Simulation summary

## Pt2Si (P63/mmc)
LAK results
volume: 16 Å^3/atom
observed: Pt2Si (I4/mmm): volume = 15.49 Å³/atom (diffraction)

## V3Hf2Ta3C8 (Pm), +3% (100) biaxial strain
PBE results
volume: 11 Å^3/atom

## CaO3 (Pmm2)
SevenNet-0 (machine-learned potential) results
remark: doubtful: it relaxed to a cell whose proportions differ from the given one's by over 8%
volume: 11 Å^3/atom

## Mo5Ni (P-6m2)
TPSS results
volume: 15 Å^3/atom

## NbWO4 (Cmmm)
PBE results
volume: 12 Å^3/atom

## B2 NiMn (Pm-3m)
SevenNet-0 (machine-learned potential) results
volume: 12 Å^3/atom
observed: volume = 13.23 Å³/atom (diffraction)

## β-Si3N4 (P63/m)
PBEsol results
volume: 11 Å^3/atom
observed: volume = 10.39 Å³/atom (200 K, diffraction)

## ordered Mg0.5Zn0.5O (Cm), -1.5% strain applied along the [100] axis
PBE results
volume: 12 Å^3/atom

## auricupride (AuCu3), +3% strain applied along the [001] axis
EAM (force field) results
volume: 13 Å^3/atom
observed: unstrained AuCu3 (Pm-3m): volume = 13.08 Å³/atom (diffraction)

## ZrAg (Pm-3m)
rVV10 results
volume: 21 Å^3/atom
observed: ZrAg (P4/nmm): volume = 19.85 Å³/atom (diffraction)

## Mg4Al6O12S (I-43m)
AM05 results
volume: 14 Å^3/atom

## Pb3Sn2TiO9 (Pm)
MACE-MPA-0+D3(BJ) (machine-learned potential) results
volume: 14 Å^3/atom